Calculated properties

Task: estimate the DFT-HSE06 result for Ba3V2O8 [R-3m].
Answer: computed direct gap Eg^dir 5.57 eV
In experiments on it, the band gap is 3.8 eV (powder, diffuse reflectance).

Task: estimate the DFT-HSE06 result for SeZn.
Answer: computed direct gap Eg^dir 2.48 eV
Experiment gives it a band gap of 2.58 eV (sphalerite, at Γ).

Q: What does DFT-HSE06 give for Li2SrSnSe4 [I-42m]?
A: The computed direct gap Eg^dir is 2.62 eV and the computed energy gap including spin-orbit interaction is 2.61 eV.

Q: What does DFT-HSE06 give for Ga2LiO8V3 [R-3m]?
A: The computed direct gap Eg^dir is 2.90 eV, the mass per unit volume is 5.02 g/cm³ and the E_hull (compound itself excluded from the hull) is -21 meV/atom.

Task: estimate the DFT-HSE06 result for wolframite-type NiMoO4 [P2/c].
Answer: computed direct gap Eg^dir 3.50 eV, mass per unit volume 5.73 g/cm³ and E_hull (compound itself excluded from the hull) 27 meV/atom
Experiment gives it a band gap of 1.7 eV (polycrystal, 295 K, optical reflectance edge).

Q: What does DFT-HSE06 give for Ag2GeS2Te [Cc]?
A: The computed direct gap Eg^dir is 1.39 eV.

Task: estimate the DFT-HSE06 result for AlCdSbTe [R3m].
Answer: computed direct gap Eg^dir 1.70 eV and computed energy gap including spin-orbit interaction 1.44 eV

Q: What does DFT-HSE06 give for Ca2SeBr2 [P-3m1]?
A: The computed direct gap Eg^dir is 4.94 eV.

Q: What does DFT-HSE06 give for BaCa2N2 [P-3m1]?
A: The computed direct gap Eg^dir is 2.08 eV.

Q: What does DFT-HSE06 give for MnSeTe4Zn4 [I-4]?
A: The computed direct gap Eg^dir is 2.05 eV.

Task: estimate the DFT-HSE06 result for La2S5Sn [Pbam].
Answer: computed direct gap Eg^dir 0.73 eV

Task: estimate the DFT-HSE06 result for Cd3O5Si [P-43m].
Answer: computed direct gap Eg^dir 2.62 eV